## HoScMg (space group Pnma)
PBEsol results
volume: 25.3 Å3/atom

## 2H-CuScO2 (space group P63/mmc)
r²SCAN+rVV10 results
volume: 12.6 Å3/atom
experiment: volume 12.74 Å³/atom (290 K, diffraction)

## AlN (space group P63mc)
r2SCAN results
crystal density: 2.21 g/cm^3
E_compound − E_competing phases: 577 meV per atom
cohesive energy: 5.24 eV per atom
experiment: AlN (hexagonal, P63mc): density 3.26 g/cm³ (theoretical); AlN (wurtzite, P63mc): cohesive energy 5.8 eV per atom

## LiAg3Ti2Se6 (space group P31m)
r²SCAN+rVV10 results
compression modulus: 64 GPa

## ZnZr4N6 (space group C2/m)
PBEsol results
volume: 12.8 Å3/atom

## LiCaPdAgSb2 (space group R3m)
r²SCAN+rVV10, from the optical spectrum results
plasma frequency ωp of the free electrons: 4.59 eV

## Cs3InSb2 (space group C2/m), (001) surface
r2SCAN results
surface energy per unit area: 0.14 J/m^2

## AgGaAlP5 (space group I-4)
r2SCAN results
magnetic moment: 0.00 Bohr magnetons per atom

## (210) Ge3P4 surface (space group Pnma)
r2SCAN results
remark: may be polar
surface energy per unit area: 0.48 J/m^2

## PrAuAl (space group Pnma)
r2SCAN results
modulus of rigidity (G): 35 GPa
E-modulus: 92 GPa

## TiNb4MoSn2 (space group Pm)
r2SCAN results
compression modulus: 170 GPa

## Sc3Se2S2 (space group C2/m)
r²SCAN+rVV10 results
plasma energy along the a direction: 2.97 eV
ħω_p,b: 3.38 eV
unscreened plasma frequency along c: 3.04 eV
ωp (maximum over directions): 3.38 eV

## (SF3)(BF4) (space group P21/m), (001) face
r²SCAN+rVV10 results
surface energy per unit area: 0.10 J/m^2

## Rb3As9P2 (space group Pbcn)
DD-r²SCANH with spin-orbit coupling results
computed VBM–CBM gap: 2.69 eV

## HfZr5C6 (space group C2/m)
r2SCAN results
volume: 13.0 Å3/atom

## In3Ga3TeSe5Cl6 (space group P1)
HSE06 results
computed VBM–CBM gap: 3.33 eV